[HSE06] dipotassium carbonate (P21/c, No. 14): calculated VBM–CBM gap = 5.77 eV
[r2SCAN+rVV10] InSb2S4I (C2/m) (remark: without LO-TO splitting): highest-frequency Γ mode without LO–TO splitting = 295 cm-1
[r²SCAN] NaGeSbO5 (C2/c): electron effective mass for density of states calculations = 0.38 m_e, minimum directional electron effective mass = 0.37 m_e, heaviest principal electron mass = 0.41 m_e, vertical energy gap from the conduction band edge to the next band up = 3.01 eV, hole density-of-states effective mass = 3.60 m_e, hole effective mass in the lightest direction = 1.81 m_e
[HSE06] cadmium metagermanate ilmenite (R-3, No. 148): mean atomic volume = 11.3 A^3/atom; vs measured: CdGeO3 (C2/c): volume 12.98 Å³/atom (diffraction)
[HSE06] alpha-NaFeO2-type SrHfN2: mean atomic volume = 14.2 A^3/atom
[r2SCAN+rVV10] half-Heusler YPdBi (F-43m): density = 9.11 g/cm³, energy relative to the most stable decomposition products = -137 meV/atom, cohesive energy of the solid = 4.83 eV per atom
[r2SCAN+D3] Lu2PtH2Se (R3m, No. 160): density = 11.20 g/cm³, energy relative to the most stable decomposition products = 217 meV/atom, DOS at the Fermi level = 0.12 per eV per atom
[r²SCAN] VIr2B2 (Cc, No. 9): majority-minus-minority spin polarisation of the current = 0.0 %, ω_p,min over all directions = 1.70 eV, ħω_p (largest principal component) = 2.05 eV, electron mean free path–resistivity product λρ_0 = 26.9 10⁻¹⁶ Ω m², product of bulk resistivity and mean free path along the most favourable axis = 23.9 10⁻¹⁶ Ω m², resistivity times electron mean free path along the axis where the product is largest = 32.1 10⁻¹⁶ Ω m²
[r²SCAN] LuIrSi (Pnma, No. 62): E_f = -1.18 eV per atom
[isotropic Eliashberg theory in r2SCAN] ErNb3C4 (R-3m, No. 166): superconducting transition temperature from isotropic Eliashberg theory = 21.1 K
[r²SCAN] zircon-type lutetium orthovanadate (I41/amd, No. 141): density = 6.29 g/cm³, energy relative to the most stable decomposition products = -196 meV/atom, cohesive energy of the solid = 6.64 eV per atom; vs measured: density 6.266 g/cm³ (zircon-type, single crystal, 296 K, X-ray density, single-crystal X-ray diffraction)
[r2SCAN+rVV10] LiCaP (P4/nmm, No. 129): calculated E_P at the smallest direct gap = 4.40 eV
[r2SCAN+rVV10, from the Fermi surface] Sc2Re2C3 (C2/m, No. 12): mean free-carrier plasma frequency ω_pl = 3.36 eV
[HSE06] Cs5GeP3 (P-62m, No. 189): calculated minimum direct band gap = 0.84 eV
[r²SCAN] Tc6RuRh (Pmm2, No. 25): mean atomic volume = 14.0 A^3/atom
[r²SCAN] SrPa2Pt3P3 (P-6m2, No. 187): rms Fermi velocity = 1.44 10⁵ m/s
[HSE06] Hg2Ge2O5 (C2, No. 5): calculated VBM–CBM gap = 4.03 eV
[r²SCAN] RbMnSe2 (I-4m2, No. 119): net spin moment = 1.00 μB/atom
[r2SCAN+rVV10] Ba4Bi3 (I-43d, No. 220): density = 6.57 g/cm³, energy relative to the most stable decomposition products = 22 meV/atom, cohesive energy of the solid = 3.53 eV per atom, DOS at the Fermi level = 1.05 per eV per atom
[r2SCAN+rVV10] TlTaCl6 (R-3, No. 148): density = 4.77 g/cm³, energy relative to the most stable decomposition products = 10 meV/atom, cohesive energy of the solid = 3.91 eV per atom
[r²SCAN] YMgSnH (P-6m2, No. 187): highest hole effective mass in any crystal direction = 1.22 m_e, hole density-of-states effective mass = 0.96 m_e, vertical energy spacing from the valence band edge to the next band below = 1.37 eV, minimum energy spacing between the highest and second-highest valence bands near the band edge = 0.47 eV, contrast in directionality between electrons and holes = 2.1, larger of the average electron and hole effective masses = 1.02 m_e
[HSE06 with spin-orbit coupling] Bi2In2Te3Se2 (R-3m, No. 166): bandgap calculated using HSE06 with SOC = 0.02 eV, E_inv (HSE06, negative for inverted bands) = -0.02 eV
[r²SCAN] Hf6NiSb2 (P-62m, No. 189): mean atomic volume = 20.5 A^3/atom
[r²SCAN] KMn2AsS (I4mm): mean atomic volume = 22.9 A^3/atom